Calculated properties

| crystal | symmetry | case | experimental value | method | remark | result |
|---|---|---|---|---|---|---|
| GeSb (germanium antimonide) | P4/mmm, No. 123 | - | - | r2SCAN | - | Fermi-level density of states 0.502 states/eV per atom; mean carrier speed at the Fermi energy 12.23 10⁵ m/s |
| Mg3Zn5O8 | P3m1, No. 156 | uniaxial [1-100] strain of +3%, laterally clamped | - | SevenNet-0 (machine-learned potential) | - | energy relative to the unstrained structure 6.341 meV atom⁻¹; uniaxial normal stress (compression negative) 5.447 GPa |
| Pb2HfTiO6 | Imm2, No. 44 | - | - | PBEsol | - | computed band-gap energy 2.31 eV |
| NiAs-type manganese antimonide | - | spin-restricted | - | PBEsol | - | density of states within about 0.4 eV of the Fermi energy 1.155 states/eV per atom |
| LaRhSi3 | I4mm, No. 107 | - | - | r2SCAN | - | density of states within about 0.2 eV of the Fermi energy 0.334 states/eV per atom |
| Cu2SSe | P3m1, No. 156 | under biaxial strain of -3% in the (100) plane, other dimensions fixed | - | SevenNet-l3i5 (machine-learned potential) | - | energy relative to the unstrained structure 16.14 meV atom⁻¹; average of the two in-plane principal stresses (tension taken as positive) -4.960 GPa |
| AuSn2Bi2 | C222, No. 21 | keeping the AuSn2Sb2 lattice | - | r2SCAN | - | density of states within about 0.2 eV of the Fermi energy 0.465 states/eV per atom |
| Na2Se | P63/mmc | on the lattice of Na2S | - | PBE+D4 | - | K0 43 GPa |
| La2YAlO6 | R-3, No. 148 | - | - | PBEsol | - | E_f -3.45 eV/atom |
| low cristobalite (silica) | - | (001) biaxial strain, ε = +1.5% | unstrained SiO2 (P42/mnm): optical gap = 8.75 eV (single crystal, 290 K, optical absorption threshold) | PBE | - | computed lowest direct band-gap energy E_dir 6.064 eV |
| YSc3AlN5 | Cm, No. 8 | - | - | PET-OMat-S (machine-learned potential) | - | Voigt–Reuss–Hill shear modulus 123.7 GPa; aggregate Young's modulus Y (VRH) 302.8 GPa |
| rock-salt cerium monosulfide | - | - | bulk modulus = 82 GPa (powder, isothermal, static compression) | PBE | - | K0 86 GPa |
| Ag3Sb | Pmm2, No. 25 | -0.8% strain applied along the [100] axis | - | LDA | - | density of states within about 0.2 eV of the Fermi energy 0.266 states/eV per atom; mean carrier speed at the Fermi energy 9.530 10⁵ m/s; energy relative to the unstrained structure 0.427 meV atom⁻¹; uniaxial normal stress (compression negative) -0.864 GPa |
| RuAg | R-3m, No. 166 | - | - | PBEsol | doubtful | E_f 0.57 eV/atom |
| CuPt-ordered In2PAs | - | - | - | PBEsol | without LO-TO splitting | highest-frequency Γ mode without LO–TO splitting 300 1/cm |
| Li2Ga2Se3Te | P3m1, No. 156 | keeping the In2Ga2Se3Te lattice | - | LDA | - | density of states within about 0.2 eV of the Fermi energy 0.422 states/eV per atom |
| HfTaC | R3m, No. 160 | - | - | PBEsol | - | density of states within about 0.2 eV of the Fermi energy 0.600 states/eV per atom; mean carrier speed at the Fermi energy 4.197 10⁵ m/s |
| MnPtGe | P6_3/mmc, No. 194 | - | - | PBE | - | density of states within about 0.2 eV of the Fermi energy 0.633 states/eV per atom; spin polarization near EF -28.48 %; maximum site-projected spin moment 3.530 μ_B |
| K2HgF2Cl2 | I4/mmm | - | - | vdW-DF2 | - | hole conductivity effective mass (directional harmonic mean) 0.722 mₑ |
| OsSi | Pm-3m | - | - | r2SCAN | doubtful: it includes the strain energy of another functional's geometry | total energy with respect to the P213 structure 28.74 meV atom⁻¹ |
| Hf2Pd | I4/mmm, No. 139 | - | - | optB88-vdW | - | θD from elastic constants 257.9 K |
| byströmite (magnesium antimonate) | - | - | formation enthalpy = -1733 kJ/mol (at 298 K, from the Gibbs energy and entropy) | PBEsol+D3(BJ) | doubtful: it includes the strain energy of another functional's geometry | E_f -1.91 eV/atom |
| ScGe2SbS5 | P3m1, No. 156 | - | - | LDA | - | hole conductivity effective mass (directional harmonic mean) 0.406 mₑ |
| CoNi2Si6 | Immm, No. 71 | +2% strain applied along the [010] axis | - | r2SCAN+rVV10 | - | density of states within about 0.2 eV of the Fermi energy 0.126 states/eV per atom |